Calculated properties

Formula	Space group	Case	Method	Remark	Result	measured
Rb3PS4	Pnma	(101) surface	r²SCAN+rVV10	-	E$_{surf}$ 0.34 J/m^2	-
Ga$_2$SrTe$_4$	I422	-	HSE06	-	calculated bandgap 1.06 eV	Ga2SrTe4 (I4/mcm): band gap 0.93 eV (powder, 295 K, diffuse reflectance)
MgPd6In	Fm-3m	-	r2SCAN	-	shear modulus 36 GPa; Young's modulus (Y) 99 GPa	-
AuMg$_2$Zn	P2$_1$/m	-	r2SCAN	-	E$_{form}$ -0.38 eV per atom	-
CsGeS$_5$V	P$\bar{1}$	-	r2SCAN	-	E$_{form}$ -0.87 eV per atom	-
C$_{18}$Hf$_{36}$ScSi$_{17}$	P$\bar{6}$m2	-	r2SCAN	-	B$_0$ 164 GPa	-
BaPt5As	P4/mmm	-	r2SCAN	-	crystallographic density D$_x$ 15.20 g cm⁻³; decomposition energy ΔE$_d$ (compound minus competing phases) 393 meV/atom; cohesive energy 4.97 eV per atom; D(E$_F$) 0.24 per eV per atom	-
Re2Rh	Cmcm	(311) surface, sites: 2	RPA, on RPBE's structures	-	E$_{ads}$^RPA(OH) -0.98 eV	-
N$_6$ScY$_5$	C2/m	-	r²SCAN+rVV10	-	E$_{form}$ -2.04 eV per atom	-
Ni3B	Pnma	-	r2SCAN	-	elongation of the Wulff shape 1.02; flatness of the equilibrium crystal shape 1.07; fractional area of the dominant set of symmetry-equivalent faces on the Wulff polyhedron 13 %; surface energy weighted by Wulff facet area fractions 2.54 J/m^2; E$_{form}$ (5 nm NP) -0.063 eV per atom; sphericity of the equilibrium crystal shape 0.97	-
Ge$_2$LaPd$_2$Sc	P$\bar{3}$m1	-	r2SCAN	-	magnetic moment 0.00 μ_B/atom	-
CoIr$_3$	P4/mmm	-	r2SCAN	-	E$_{form}$ 0.03 eV per atom	-
Sc4IrIn3	P4/mmm	-	r²SCAN+rVV10	the magnetic order is undecided	magnetic moment 0.12 μ_B/atom	-
La4Ti3O12	R-3	-	r²SCAN+U	-	shear modulus 79 GPa; Young's modulus (Y) 204 GPa	-
Bi$_4$GeSe$_7$	P$\bar{3}$m1	Ni$_{\mathrm{i}}$	the study of a defect (r²SCAN+rVV10, against HSE06's band edges)	-	mid-gap defect formation energy in the most favourable chemical-potential limit 0.94 eV; energy to form the interstitial from its elemental reservoir at a mid-gap Fermi level 0.38 eV	-
B$_4$Ti$_3$Zn	P$\bar{6}$m2	-	r2SCAN	-	E$_{form}$ -0.84 eV per atom	-
Sc$_5$SnTe$_5$	C2/m	-	r2SCAN	-	crystallographic density D$_x$ 5.38 g cm⁻³; decomposition energy ΔE$_d$ (compound minus competing phases) 18 meV/atom; cohesive energy 4.45 eV per atom; D(E$_F$) 0.28 per eV per atom	-
beta-Si3N4	P63/m	Ge on Si's site	the study of a defect in HSE06 (with r²SCAN's lattice and size correction)	-	HSE06 defect acceptor level above the VBM 4.73 eV; deepest defect level from the nearest band edge (HSE06) 1.04 eV	-
Ca$_2$CdS$_3$	Fdd2	-	r2SCAN	-	vertical energy gap from the conduction band edge to the next band up 0.77 eV; minimum VB1–VB2 splitting over states near the VBM 0.00 eV; smallest principal effective mass of holes 3.65 m_0; energy separation between the VBM and the opposite-spin valence band edge 0.00 eV; separation ΔE between the top valence band and the next lower band at the hole band edge 0.08 eV	-
ScRuIn	I4mm	-	r2SCAN	-	E$_{form}$ -0.51 eV per atom	-
ScVO4	P2/c	-	r2SCAN	-	E$_{form}$ -3.08 eV per atom	-
Ba$_2$CoO$_5$Y	P2$_1$/c	-	r2SCAN	-	calculated bandgap 0.90 eV	-
MgRh$_2$Ta	P4/mmm	(001) surface plane	r2SCAN	-	E$_{surf}$ 1.48 J/m^2	-
Lu$_8$MoO$_{32}$Y$_7$	Cm	(110) surface plane	r2SCAN	may be polar	E$_{surf}$ 0.96 J/m^2	-
BPd$_4$	C2/c	(021) surface plane	r2SCAN	-	E$_{surf}$ 1.55 J/m^2	-
Sm2Te3	Immm	(010) surface	r²SCAN+rVV10	-	E$_{surf}$ 0.46 J/m^2	-
CFKO$_3$Zn	P$\bar{6}$c2	-	r²SCAN+rVV10	-	cell volume per atom 12.7 A^3/atom	volume 13.02 Å³/atom (293 K, diffraction)
In2Te2S3	Cm	no spin	r2SCAN	-	calculated minimum direct band gap 1.87 eV	-
La$_2$N$_3$Ru	Immm	-	r2SCAN	-	cell volume per atom 15.5 A^3/atom	-
Ba$_2$HgO$_3$	R$\bar{3}$m	-	r2SCAN	-	hole polaron level depth (ε$_{pol}$ − E$_{VBM}$) 1.33 eV; hole self-trapping energy 0.58 eV	-
calcium ferrite-type MgAl2O4	Pnma	-	r2SCAN	-	shear modulus 133 GPa; Young's modulus (Y) 331 GPa	MgAl2O4 (Fd-3m): Young's modulus 260 GPa (ceramic); MgAl2O4 (spinel, Fd-3m): shear modulus 108.5 GPa (298 K, isotropic average)
Sb2AsS2	C2/m	(20-1) surface	r2SCAN	on (20−1), next to As and Sb	E$_a$(H$_2$(g) dissociative adsorption, r2SCAN) 1.61 eV; energy of dissociatively adsorbed H$_2$ with adjacent fragments, using the r²SCAN functional 1.38 eV; TS energy for H$_2$ bond scission calculated with the r2SCAN meta-GGA 1.61 eV	-